At the r2SCAN0 level, BeRbK3Sb2 [#160] shows a theoretical E_g (direct) of 2.492 eV.
At the PET-OMAD-S (machine-learned potential) level, Te5Se [#1] shows a shear modulus (VRH average) of 12.06 GPa, a Young's modulus (Voigt–Reuss–Hill average) of 31.47 GPa, a highest phonon frequency at q = 0 for the cell used in the calculation of 144.1 cm⁻¹, a ΔH_mix from the P3121 end members Te and Se of -3.900 meV per atom, a Hill-averaged Poisson ratio of 0.305 and a polycrystalline longitudinal sound velocity of 2.557 km s⁻¹.
At the r2SCAN+rVV10 level, Pb2GeSiO8 [C2/m] shows a V/N of 11.0 Å³/atom.
At the r2SCAN+SOC level, HgPdYGe2 [#119] shows a V/N of 19.6 Å³/atom.
At the GFN1-xTB (tight binding) level, NiAs-type AlAs [#194] (uniaxial strain ε = -1% along [0001]) (remark: doubtful: it relaxed to a cell whose proportions differ from the given one's by over 8%) shows an elastic strain energy of 0.510 meV per atom and a uniaxial stress (tension positive) of -1.478 GPa.
At the MACE-MPA-0 (machine-learned potential) level, VMn2O4 [#12] (remark: not the ground state; without LO-TO splitting) shows a maximum zone-center phonon frequency (no LO-TO splitting) of 652 cm⁻¹.
According to GFN1-xTB (tight binding), Ga3PAs2 [#156] has a V/N of 23.5 Å³/atom.
According to HSE, PbCaSr2Te4 [#10] (uniaxial strain ε = +1.5% along [001]) has a V/N of 35.9 Å³/atom.
According to MACE-MPA-0 (machine-learned potential), Ru3Ta [#139] has an enthalpy of formation of -0.15 eV/atom.
According to SevenNet-l3i5 (machine-learned potential), SnPbC2Si8 [P1] has an enthalpy of formation of 0.28 eV/atom.
According to GGA-PBEsol, GaV6Sb [#200] has an average DOS within approximately ±0.2 eV of the Fermi level of 1.644 states/eV per atom.
According to optB88-vdW, PdSn3Ba [#107] has a V/N of 28.3 Å³/atom.
According to SevenNet-l3i5 (machine-learned potential), TiCaF6 [#225] has a V/N of 18.1 Å³/atom. Experiment gives TiCaF6 (R-3m) a volume of 16.99 Å³/atom (diffraction).
According to r²SCAN, Sr2Ca4Te3Se3 [C2/m] has a reciprocal of the direction-averaged inverse hole effective mass of 0.412 m₀, a highest phonon frequency at q = 0 for the cell used in the calculation of 223.1 cm⁻¹ and a formation energy referenced to the Immm phases of SrCa2Te3 and SrCa2Se3 of 25.47 meV per atom.
According to HSE06+BSE, ordered Ga0.25Al0.75N [#215] (under an applied pressure of 10 GPa) has a real part of the complex refractive index at 589 nm with excitonic effects of 2.226.
At the r²SCAN level, wurtzite ZnS (uniaxial strain ε = -1.6% along [11-20]) shows an elastic strain energy of 1.545 meV per atom and a uniaxial stress (tension positive) of -1.550 GPa.
According to r²SCAN, Ga2PSb [R3m] (-2.4% biaxial strain in the (0001) plane) has an ε_⊥ (normal to the (0001) plane) of 1.096 %.
According to vdW-DF3-opt1, brookite TiO2 [#61] (uniaxial strain ε = -1.6% along [001]) has a theoretical VBM–CBM gap of 2.33 eV. As measured, unstrained TiO2 (brookite, Pbca) has a band gap of 3.0 eV.
According to BEEF-vdW, ordered La3As1.5P0.5 [#8] (uniaxial strain ε = +1% along [100]) has a V/N of 33.6 Å³/atom.
At the PET-MAD-S 1.6 (machine-learned potential) level, AlGaIn3N5 [#160] (remark: without LO-TO splitting) shows a maximum zone-center phonon frequency (no LO-TO splitting) of 779 cm⁻¹.
At the OFR2 level, InY2CaC [#123] shows an enthalpy of formation of -0.47 eV/atom.
According to optB88-vdW, IrIn2 [P-62m] has a theoretical VBM–CBM gap of 0.00 eV.
According to PET-OMAD-S (machine-learned potential), TiSi5C6 [#156] has a V/N of 10.8 Å³/atom.
At the GGA-PBEsol level, MgGa2SiN4 [I-42m] (at 3 GPa) (remark: without LO-TO splitting) shows a maximum zone-center phonon frequency (no LO-TO splitting) of 807 cm⁻¹.